Simulation summary

Task: estimate the HSE06 result for In3PAsSb (#44).
Answer: computed band-gap energy 0.50 eV

Q: What does MACE-MPA-0 (machine-learned potential) give for monoclinic ZrO2 (P21/c) (+1% uniaxial strain along [001])?
A: The total energy per atom referenced to zero strain is 0.827 meV per atom and the stress along the uniaxial loading direction (positive for tension) is 2.193 GPa.

Q: What does PET-OMAD-S (machine-learned potential) give for CdZn3S2Se2 (#156) (at 4 GPa)?
A: The cell volume per atom is 20.9 Å³/atom.

Task: estimate the PET-OMat-S (machine-learned potential) result for Ir7Ni (#12) (remark: without LO-TO splitting).
Answer: highest-frequency Γ mode without LO–TO splitting 207 cm-1

Q: What does SevenNet-0 (machine-learned potential) give for IrSi (P213)?
A: The cell volume per atom is 13.7 Å³/atom.
Experimentally, IrSi (Pnma) has a volume of 13.99 Å³/atom (diffraction).

Q: What does GW (G0W0@PBE) give for α-GeS ((100) biaxial strain, ε = -1.5%)?
A: The computed band-gap energy is 1.02 eV.
In experiments on unstrained GeS (Pnma), the band gap is 1.8 eV (300 K).

Q: What does LDA give for Co2Pd (#164) ((0001) biaxial strain, ε = -0.75%)?
A: The net magnetization is 1.20 Bohr magnetons per atom.

Q: What does PET-OMat-S (machine-learned potential) give for CaPd2As2 (#139) ((001) biaxial strain, ε = -3%) (remark: without LO-TO splitting)?
A: The highest-frequency Γ mode without LO–TO splitting is 222 cm-1.

Task: estimate the r²SCAN+rVV10 result for GeReSe4 (#156) (at 0.5 GPa).
Answer: net magnetization 0.14 Bohr magnetons per atom

Task: estimate the LAK result for AuBeSb (#186).
Answer: electronic DOS in a window of about ±0.2 eV centered on the Fermi energy 0.098 states/eV per atom

Q: What does PBEsol give for Cd3S2Se (#8) ((100) biaxial strain, ε = -0.75%)?
A: The computed band-gap energy is 0.79 eV.

Q: What does PBE give for wurtzite GaP?
A: The computed smallest direct gap is 1.284 eV.
As measured, GaP (P63mc) has a band gap of 2.19 eV (nanostructure, film, 10 K, photoluminescence excitation).

Task: estimate the PET-OMat-S (machine-learned potential) result for ZnMnSSe (R3m) (remark: not the ground state; without LO-TO splitting).
Answer: highest-frequency Γ mode without LO–TO splitting 215 cm-1

Task: estimate the PBE0 result for zinc-blende CdS.
Answer: computed band-gap energy 2.61 eV
As measured, it has a band gap of 2.42 eV (sphalerite, 298 K).

Task: estimate the PBEsol result for MgZnSe2 (P3m1) (-0.8% biaxial strain in the (0001) plane).
Answer: low-frequency dielectric constant 8.7

Task: estimate the PBE0@PBE result for CdZnIn4O8 (#216).
Answer: computed band-gap energy 3.38 eV

Task: estimate the PET-OMAD-S (machine-learned potential) result for ordered Cd0.5Hg0.5Te (#26) (uniaxial ε_[100] = +3.6%, ε⊥ = 0).
Answer: total energy per atom referenced to zero strain 7.519 meV per atom and stress along the uniaxial loading direction (positive for tension) 1.923 GPa

Task: estimate the PBE+D3(BJ) result for AgP2SbSe6 (#5).
Answer: mass density 5.085 g/cm³, average nearest-neighbour interatomic distance 2.330 Å, lattice parameter a 6.524 Å, unit cell dimension b 11.48 Å, lattice parameter c 6.996 Å and conventional-cell β 107.4 deg

Task: estimate the TPSS result for Sr2TiSnO6 (#123).
Answer: cell volume per atom 12.9 Å³/atom

Task: estimate the MACE-MPA-0 (machine-learned potential) result for TiCr3O6 (#146).
Answer: Hill shear modulus 61.62 GPa, Young's modulus (Voigt–Reuss–Hill average) 163.2 GPa, second-order elastic constant C11 251.2 GPa, second-order elastic constant C12 130.2 GPa, second-order elastic constant C13 104.5 GPa and second-order elastic constant C33 221.6 GPa

Task: estimate the HSE06@PBE result for Al2Se3 (#164) (+0.8% axial strain in the [1-100] direction).
Answer: computed smallest direct gap 1.855 eV
In experiments on unstrained Al2Se3 (wurtzite, P63mc), the band gap is 3.1 eV (298 K).

Q: What does PBE+D3(BJ) give for W3MoS3Se5 (#156) (-1% axial strain in the [11-20] direction)?
A: The cell volume per atom is 18.8 Å³/atom.

Task: estimate the WC result for K2SeBr6 (#225) (+2% axial strain in the [110] direction).
Answer: computed band-gap energy 1.26 eV

Q: What does PBE0@PBE give for MgCdHF3 (#63)?
A: The computed smallest direct gap is 7.013 eV.

Q: What does PET-OMAD-S (machine-learned potential) give for ordered Cu3Sn0.5Si0.5 (#25) (+1.2% axial strain in the [010] direction)?
A: The total energy per atom referenced to zero strain is 0.331 meV per atom and the stress along the uniaxial loading direction (positive for tension) is 0.715 GPa.

Task: estimate the PBE result for CrRuCN (#160).
Answer: enthalpy of formation 0.27 eV/atom

Q: What does HSE06 give for a nanosheet of VOBr (at the lattice parameters of TiOBr) (remark: doubtful: this k-mesh is coarse for a metal)?
A: The CBM depth below vacuum is 4.64 eV.

Q: What does MACE-MPA-0 (machine-learned potential) give for Co2NiGe2Si (#156) (remark: doubtful: it relaxed to a cell whose proportions differ from the given one's by over 8%; without LO-TO splitting)?
A: The highest-frequency Γ mode without LO–TO splitting is 326 cm-1.

Task: estimate the PBE result for La4SbBi3 (#221) (remark: doubtful).
Answer: Hill shear modulus 21.59 GPa, Young's modulus (Voigt–Reuss–Hill average) 55.94 GPa, second-order elastic constant C11 109.0 GPa, second-order elastic constant C12 13.91 GPa, second-order elastic constant C44 11.92 GPa and Poisson's ratio (Hill) 0.295

Q: What does PBE give for ordered Si0.125Ge0.875 (#25) (strained +2.25% in shear between [100] and [010])?
A: The lowest ω_opt(Γ) (< 0 if imaginary) is 72.39 cm-1.

Q: What does PBE give for Co2Ni2SiGe (#6) (uniaxial ε_[001] = +1.5%, ε⊥ = 0)?
A: The total energy per atom referenced to zero strain is 2.394 meV per atom and the stress along the uniaxial loading direction (positive for tension) is 4.278 GPa.

Q: What does HSE06 give for ordered ZnTe0.5Se0.5 (#187) (at 3 GPa)?
A: The computed smallest direct gap is 0.568 eV.
When ZnTe0.5Se0.5 (alloy, F-43m) at ambient pressure is measured, the band gap is 2.3 eV.